Computed values

Crystal & Symmetry & experiment & Method & Cell volume per atom [Å3/atom] \\
\hline
Zr2Cr4Ge3C3 & C2/c & - & r2SCAN meta-GGA & 12.9 \\
Na4Np3ZrS8 & R-3m & - & r2SCAN meta-GGA & 22.9 \\
Ho5Co4Si14 & P21/c & volume 16.06 Å³/atom (diffraction) & r2SCAN meta-GGA & 15.9 \\
NiBaNa$_2$H$_8$ & P$\bar{3}$m1, #164 & - & r2SCAN meta-GGA & 12.3 \\